Computed values

| Crystal | Theory | Atomic volume [Å³/atom] | lab value |
|---|---|---|---|
| layered hexagonal MgMoN2 | r2SCAN | 10.0 | volume = 9.68 Å³/atom (298 K, diffraction) |